First-principles data

lead zirconium oxide (PbZrO₃) in Amm2 was studied in MACE-MPA-0 (machine-learned potential), where its atomic volume equals 15.3 Å³ per atom. Experiment gives it a volume of 14.36 Å³/atom (diffraction).